First-principles data

- MoPb2O5 (C2/m), W_Mo, 16.7% W substitution: hybrid DFT (HSE06) calculated widest gap near the Fermi level 4.094 eV, calculated gap between filled and empty levels 4.094 eV [expt.: undoped MoPb2O5 (C2/m): band gap = 4.25 eV (single crystal, optical absorption edge)]
- YLaS3 (P2_1/m), P_S (5-fold site), substituted fraction x = 1/24: hybrid DFT (HSE06) calculated widest gap near the Fermi level 1.309 eV, calculated gap between filled and empty levels 1.309 eV, net spin moment of the cell 1 μB
- 1T-SnSe2, Hf_Sn, 11.1% Hf substitution: HISS calculated widest gap near the Fermi level 1.481 eV, calculated gap between filled and empty levels 1.481 eV [expt.: undoped SnSe2 (P-3m1): band gap = 1.02 eV]
- B6PAs3Sb2 (P3m1): hybrid DFT (HSE06) calculated widest gap near the Fermi level 1.047 eV, calculated gap between filled and empty levels 1.047 eV
- Pb2Cd2RbCs3 (Pm): M06-SX calculated widest gap near the Fermi level 0.608 eV, calculated gap between filled and empty levels 0.608 eV
- ThS2 (Fm-3m), Th_i^{×}, cell size N_atoms = 48: revPBE0 (remark: doubtful) calculated widest gap near the Fermi level 1.999 eV
- SnAg2MgS4 (P-42m), As_S, substituted fraction x = 1/16: r2SCAN+D3(BJ)-ATM calculated widest gap near the Fermi level 0.364 eV, calculated gap between filled and empty levels 0.364 eV
- chalcopyrite MgGeP2, Bi_P, 3.12% Bi substitution: B3PW91 calculated widest gap near the Fermi level 2.344 eV, calculated gap between filled and empty levels 2.344 eV [expt.: undoped MgGeP2 (sphalerite, F-43m): band gap = 2.0 eV]